| compound | space group | system | lab value | method | remark | maximum zone-center phonon frequency (no LO-TO splitting) [cm^-1] |
|---|---|---|---|---|---|---|
| hexagonal lithium peroxide | - | +4.5% shear strain between [0001] and [11-20] | unstrained LiO (P63/mmc): highest zone-centre phonon 788 cm⁻¹ (powder, Raman) | DFT (LDA) | without LO-TO splitting | 851 |
| Rb3GaP2O8 | C2/m | - | - | DFT (r2SCAN) | without LO-TO splitting | 1112 |